Calculated properties

- Cs2SnBr2I4 (Imm2), +1.6% uniaxial strain along [001], other dimensions held: HSE06@PBE calculated electronic band gap 1.3 eV [measured: Cs2SnBr2I4 (alloy, Fm-3m): band gap = 1.4 eV (film, from diffuse reflectance spectra)]
- CaAuGe (P-62m): r²SCAN calculated electronic band gap 0.0 eV
- GeBi3SbS7 (P3m1): HSE06@PBE calculated electronic band gap 1.1 eV
- Ag5Cu2Al5 (P3m1), [1-100], [11-20] shear strain component = +1.5%: optB88-vdW calculated electronic band gap 0.0 eV
- BaInP (I4_1md): PBE0 (remark: doubtful: the step to a band edge, which was taken from another method's bands, may not hold here) calculated electronic band gap 0.8 eV
- antifluorite dimagnesium germanide (Fm-3m): DFT-LDA (remark: doubtful: the gap is so narrow that the bands may be crossed or inverted) calculated electronic band gap 0.1 eV [measured: band gap = 0.54 eV (antifluorite, 298 K, indirect)]
- ScIn2N3 (Cmc21): HSE calculated electronic band gap 2.6 eV
- wurtzite GaN (P63mc), at 4 GPa: GW (G0W0 from PBEsol) calculated electronic band gap 3.3 eV [measured: GaN (hexagonal, P63mc) at ambient pressure: band gap = 3.44 eV (298 K)]
- WMoS2Te2, sheet: r²SCAN calculated electronic band gap 1.2 eV
- PtNi2TeO6 (R3): GGA-PBE calculated electronic band gap 0.4 eV
- KLaSnTiO6 (F-43m): LAK calculated electronic band gap 3.5 eV
- SrI2 (strontium diiodide) (Fm-3m), biaxial ε∥ = +1.5%, (001) plane: HSE06@PBE calculated electronic band gap 4.0 eV